DFT results

## hexagonal HfAlB4 (hafnium aluminum boride) [#191], m/n superlattice, m = 1, n = 1
DFT (r2SCAN) results
ρλ along the c-axis: 12.91 10⁻¹⁶ Ω m²

## monoclinic Fe-Co-In-Ga compound FeCo2InGa3 [#12]
SevenNet-l3i5 (machine-learned potential) results
formation energy from the elements: -0.15 eV per atom

## trigonal Ge3S2Se4 [#156]
MS0 results
remark: doubtful: it includes the strain energy of another functional's geometry
formation energy from the elements: -0.12 eV per atom

## MgInZr8Cu2 [I4/mmm]
hybrid DFT (HSE06) results
remark: without LO-TO splitting
highest phonon wavenumber at q = 0 (without LO–TO splitting): 258 cm⁻¹

## smithsonite (ZnCO3) [R-3c], at 4.5 GPa
hybrid DFT (HSE06) results
calculated E_g^dir: 6.890 eV

## orthorhombic Zr3N4 (zirconium nitride) [#62]
hybrid DFT (HSE06) results
calculated E_g^dir: 2.027 eV
expt.: Zr3N4 (cubic (c-Zr3N4), I-43d): band gap 1.6 eV

## monoclinic Fe-Ir-Rh compound FeIrRh3 [#8]
hybrid DFT (HSE06) results
remark: not the ground state
net magnetic moment μ: 0.90 μB/atom

## monoclinic Ta-Ru compound Ta5Ru [#12]
optB88-vdW results
remark: doubtful: it includes the strain energy of another functional's geometry
formation energy from the elements: -0.20 eV per atom

## tetragonal Ba3STe2 [#139]
MVS results
harmonic mean of the directional hole effective masses: 0.473 mₑ

## tetragonal CdAc2O4 (cadmium actinium oxide) [#139]
DFT-PBEsol results
harmonic mean of the directional hole effective masses: 0.567 mₑ

## LaAuOS [Cmme]
DFT-PBEsol results
remark: doubtful
ε(0): 20.9

## hexagonal Hf-Cu compound HfCu2 [#191], (0001) in-plane biaxial strain of +1.5%
DFT-PBEsol results
lowest zone-centre optic mode frequency (negative when imaginary): 115.9 cm⁻¹

## trigonal NaCaScF6 (sodium calcium scandium fluoride) [#143]
DFT-PBEsol results
formation energy from the elements: -3.67 eV per atom

## antiperovskite Sr3PbO [#221], (110) in-plane biaxial strain of -2%
HISS+SOC results
volume: 26.2 Å3/atom
expt.: unstrained Sr3PbO (Pm-3m): volume 27.32 Å³/atom (diffraction)

## tetragonal ordered AlAs0.8Sb0.2 [#119]
DFT-PBEsol results
remark: doubtful
electron band mass: 0.34 mₑ

## orthorhombic Ta-Ru-Cu compound Ta3Ru4Cu [#47]
r2SCAN+SOC results
formation energy from the elements: -0.36 eV per atom